- LaSi2TaO8 (#119): GGA-PBE energy of formation -2.85 eV/atom
- Sc5InN6 (C2/m), (100) surface, 9.5 Å film: PET-MAD-S 1.6 (machine-learned potential) surface energy 2.88 J/m2
- WMoS3Te (P3m1), P substituting for S (site 2 of 3), under +3% of biaxial strain in the (0001) plane (on the ordered crystal's own axes), 1 in 12: PBE+D3(BJ) substitution energy 1.36 eV
- potassium (K), thin film exposing the (110) face, about 11 Å thick, with Cs for the outermost K: GGA-PBE density of states within about 0.2 eV of the Fermi level 1.152 states/eV per atom
- wurtzite ZnSe (P63mc), (11-20) surface, 6.1 Å film: GGA-PBE ionization energy 5.92 eV; vs measured: ZnSe (F-43m): ionisation energy 6.76 eV
- Si3C2Ge (I-4m2), (100) surface, 4.9 Å film: r2SCAN meta-GGA density of states within about 0.2 eV of the Fermi level 0.278 states/eV per atom
- zinc-blende cadmium oxide, (1 1 0)-oriented surface, 10.6 Å film: HSE06 hybrid DFT ionization energy 6.57 eV
- Cd3SSeTe (#156), Sb substitutional on Te (SbTe), under -1.5% of biaxial strain in the (0001) plane (on the ordered crystal's own axes), 1 in 4: GGA-PBEsol lattice constant a 4.270 Å, lattice constant c 10.86 Å, mean distance from the doped site to its 4 nearest neighbours 2.738 Å, change in volume per atom 0.469 %
- Al2Cu (#164), neutral H at an interstitial site (H(i)), under +2% of biaxial strain in the (0001) plane ({111} on the underlying cubic axes), 27-atom cell: PBE+D3 density of states within about 0.4 eV of the Fermi level 0.271 states/eV per atom
- MgSiN2 (R3m), (11-20) surface, 4.6 Å film: PBE+D3(BJ) ionization energy 5.04 eV
- FeB4 (Pnnm): GGA-PBEsol lattice constant a 4.464 Å, lattice constant b 5.261 Å, lattice constant c 2.991 Å, density 4.684 g/cm³, mean distance to the nearest neighbour 1.757 Å, mean distance from Fe to its 12 nearest neighbours 2.126 Å; vs measured: a = 4.579, b = 5.298, c = 2.999 Å (orthorhombic Pnnm, single crystal X-ray diffraction, on the paper's own axes)
- chromium trioxide (CrO3) (#40), neutral vacant O site (VO) (site 2 of 3), 32-atom cell: rVV10 net spin moment of the cell 2 μB, largest spin moment on one atom 0.678 μB